Cs2HfF6 (P-3m1): calculated and measured properties

### Lattice constant a
| source | value | notes |
|---|---|---|
| HSEsol | 6.337 Å | calculated |
| r2SCAN | 6.381 Å | calculated |
| LDA | 6.178 Å | calculated |
| HSE06 | 6.475 Å | calculated |
| PBE | 6.477 Å | calculated |
| r²SCAN-L | 6.377 Å | calculated |
| revTPSS | 6.44 Å | calculated |
| PBE0 | 6.471 Å | calculated |
| revPBE | 6.677 Å | calculated |
| revPBE+D3 | 6.542 Å | calculated |
| r²SCAN+rVV10 | 6.32 Å | calculated |
| PBEsol | 6.325 Å | calculated |
| vdW-DF2 | 6.508 Å | calculated |
| SCAN | 6.341 Å | calculated |
| expt. | 6.39 Å | hexagonal, powder, X-ray diffraction card |

### Volume
| source | value | notes |
|---|---|---|
| PBEsol | 19.28 Å³/atom | calculated |
| LAK | 19.15 Å³/atom | calculated |
| LDA | 17.51 Å³/atom | calculated |
| rVV10 | 19.26 Å³/atom | calculated |
| PBE0 | 20.51 Å³/atom | calculated |
| BEEF-vdW | 21.88 Å³/atom | calculated |
| r2SCAN | 19.53 Å³/atom | calculated |
| optB86b-vdW | 19.36 Å³/atom | calculated |
| HSE06+D3 | 19.3 Å³/atom | calculated |
| SCAN | 19.17 Å³/atom | calculated |
| r²SCAN+D3 | 19.17 Å³/atom | calculated |
| HSE06 | 20.51 Å³/atom | calculated |
| PBE+D3 | 20.17 Å³/atom | calculated |
| PBE | 21.06 Å³/atom | calculated |
| expt. | 19.65 Å³/atom | diffraction |

### Lattice constant c
| source | value | notes |
|---|---|---|
| r²SCAN+D3 | 4.94 Å | calculated |
| PBE0 | 5.089 Å | calculated |
| r2SCAN | 4.973 Å | calculated |
| r²SCAN-L | 5.012 Å | calculated |
| BLYP | 5.277 Å | calculated |
| revTPSS | 5.15 Å | calculated |
| revPBE | 5.458 Å | calculated |
| PBE | 5.151 Å | calculated |
| vdW-DF3-opt2 | 4.944 Å | calculated |
| HSEsol | 4.974 Å | calculated |
| LAK | 4.921 Å | calculated |
| LDA | 4.769 Å | calculated |
| PBEsol | 4.992 Å | calculated |
| HSE06 | 5.091 Å | calculated |
| expt. | 5 Å | hexagonal, powder, X-ray diffraction card |